Formula; Symmetry; lab value; Theory; Calculated smallest direct gap [eV]
Au3CsS2; P-3m1; -; PBE0; 3.454
hexagonal InN; -; band gap 0.7 eV (photoluminescence); PBE0; 1.267